MoAs2 (C2/m): calculated and measured properties

Resistivity at 300 K: calculated: r²SCAN 61 μΩ cm; PBEsol 51.71 μΩ cm | expt.: 190 μΩ cm (monoclinic, single crystal, 300 K, four-point ac resistivity)
Band gap: calculated: HSE06 0.00 eV; r²SCAN+SOC 0.00 eV; GAM 0.00 eV; r²SCAN+rVV10 0.00 eV; PBEsol+DMFT 0.00 eV; PBEsol 0.00 eV; PBE 0.00 eV; mBEEF 0.00 eV; r²SCAN+D3(BJ) 0.00 eV; LDA 0.00 eV; HISS 0.00 eV; vdW-DF2 0.00 eV; r²SCAN 0.00 eV; revPBE 0.00 eV | expt.: 0 eV (a metal, no gap)
Superconducting temperature: calculated: r²SCAN 0.67 K; r²SCAN, by McMillan's formula 0.76 K; r²SCAN, by Allen and Dynes formula 0.77 K | expt.: 0.41 K